First-principles data

crystal  space group  case  theory  calculated E_g^dir [eV]  measured
rutile tin dioxide (100) surface  P4_2/mnm  11.9 Å thick film  HSE06@PBE  3.029  bulk SnO2 (rutile, P42/mnm): band gap = 3.5 eV
ZnTe  P6422  (10-10) surface, 13.5 Å film  PBE  0.937  bulk ZnTe (F-43m): band gap = 2.28 eV (298 K)
CaC2 (calcium carbide)  I4/mmm  (001)-oriented surface, 12.7 Å thick film  r2SCAN  2.049  -
CaPbF4 (010) surface  P2_1/m  3.8 Å thick film  PBEsol+D3  5.319  -
CdTeMoO6  P-42_1m  isolated sheet, layer count 1  PBEsol  3.144  bulk CdTeMoO6 (tetragonal, P-421m): band gap = 3.59 eV
ordered CdS0.5Se0.5 (010) surface  Pmc2_1  21.9 Å thick film  HSE06@PBE  1.794  -
ordered Hf0.5Ti0.5O2 (100) surface  I-4m2  3.9 Å thick film  HSEsol  5.758  -
BaTa2O6 (barium metatantalate)  Pbam  (100)-oriented surface, 12.2 Å thick film  HSE06@PBE  5.274  bulk BaTa2O6 (tetragonal, P4/mbm): band gap = 3.8 eV
CsLiBr2  P4/nmm  (100) surface, 10.5 Å film  PBE  4.246  -
SnGeTe2  Cm  (010) surface, 8.6 Å film  PBEsol  0.568  -
silver perrhenate scheelite  -  -  r2SCAN  2.571  -
Ta2O5 (tantalum pentoxide)  Pmmn  -  HSE06@PBE  4.542  Ta2O5 (Amm2): band gap = 4.0 eV (powder, diffuse reflectance)
ZrGeTe (100) surface  P4/nmm  11.6 Å thick film  HSE06  0.174  -
orthorhombic GeS  Pnma  sheet, 4 layers  rev-vdW-DF2  1.281  bulk GeS (Pnma): smallest direct gap = 1.7 eV (single crystal, 20 K, photoreflectance)
wurtzite GaN  P63mc  (10-10) surface, 11.0 Å film  PBEsol+D3(BJ)  1.725  bulk GaN (hexagonal, P63mc): band gap = 3.44 eV (298 K)
YN (yttrium nitride)  Fm-3m  (001)-oriented surface, 7.2 Å thick film  LDA  0.181  bulk YN (Fm-3m): smallest direct gap = 1.45 eV (powder, optical absorption edge)
wurtzite cadmium sulfide  P6_3mc  -  PBE0@PBE  2.849  band gap = 2.42 eV (wurtzite, at Γ)
InBAsP  Pmn21  (100) surface, 3.7 Å film  HSE06@PBE  2.234  -
ScAlO3 (scandium aluminate)  R3c  (11-20)-oriented surface, 10.2 Å thick film  LDA  3.772  -
Na2BrF  P4/mmm  -  HSE06@PBE  6.130  -
rutile-type silica (100) surface  -  8.5 Å thick film  HSE06@PBE  6.514  bulk SiO2 (P42/mnm): optical gap = 8.75 eV (single crystal, 290 K, optical absorption threshold)
chalcopyrite silver aluminum selenide (110) surface  -  4.3 Å thick film  PBE  2.937  bulk AgAlSe2 (chalcopyrite, I-42d): band gap = 2.55 eV
ordered In0.5Al0.5P  P-4m2  -  r²SCAN+D3(BJ)  1.762  In0.5Al0.5P (zincblende random alloy, F-43m): smallest direct gap = 2.6 eV (film, low-temperature optical absorption)
rock salt magnesium oxide (001) surface  -  8.4 Å thick film  PBE+D2  3.611  bulk MgO (Fm-3m): band gap = 7.7 eV (direct, optical)
Mo3S4SeTe  Cm  isolated sheet, thickness of 3 layers  HSEsol  1.078  -
2H-MoTe2  P63/mmc  -  HSE06@PBE  1.447  smallest direct gap = 1.06 eV (spectroscopic ellipsometry)
ordered InP0.5As0.5 (100) surface  Pmn2_1  8.6 Å thick film  HSE06  1.645  -
monoclinic indium monoselenide  -  -  PBE0@PBE  2.259  InSe (rhombohedral, R3m): smallest direct gap = 1.35 eV
ThOS (thorium oxysulfide)  P4/nmm  (100)-oriented surface, 3.9 Å thick film  PBEsol  3.486  ThOS (P4/nmm): optical gap = 2.22 eV (at an unstated temperature, by optical absorption, on a single crystal)
InGa2Al2As5  Cm  (010) surface, 8.2 Å film  HSE06  1.779  -
ordered InSe0.5S0.5 (100) surface  Pmn2_1  4.1 Å thick film  LDA  1.237  -
corundum (alumina)  -  (0001)-oriented surface, 10.8 Å thick film  HSE06@PBE  6.550  bulk Al2O3 (R-3c): band gap = 8.8 eV